Simulation summary

Within DFT-HSE06, Zr2I3Br (space group P21/m) is found to have a calculated band gap E_g of 0.78 eV.

Within DFT-HSE06, orthorhombic RaThBr6 (space group Cmme) is found to have a calculated band gap E_g of 4.28 eV.

Within GW (G0W0 from r2SCAN), monoclinic Sr2PI2 (space group C2/m) (start: r²SCAN) is found to have a calculated band gap E_g of 2.39 eV.

monoclinic LiCoN (space group P2_1/c) was studied in DFT-HSE06, where its calculated band gap E_g equals 1.34 eV.

Within an optimally tuned hybrid with spin-orbit coupling, orthorhombic yttrium monoaluminate is found to have a calculated band gap E_g of 8.45 eV.

Within DFT-r2SCAN, cubic LaScIr4 (space group F-43m) is found to have a calculated band gap E_g of 0.00 eV.

orthorhombic silver(I) iodate (AgIO3) (space group P2_12_12_1) was studied in DD-r2SCANH with spin-orbit coupling, where its calculated band gap E_g equals 4.88 eV. Experiment gives AgIO3 (Pca21) a band gap of 3.4 eV (approximate value).

Within DFT-r2SCAN, Li2O2 (space group P21/c) is found to have a calculated band gap E_g of 3.41 eV. In the lab, Li2O2 (P63/mmc) shows an optical gap of 3.0 eV (powder, 295 K, UV/Vis diffuse reflectance).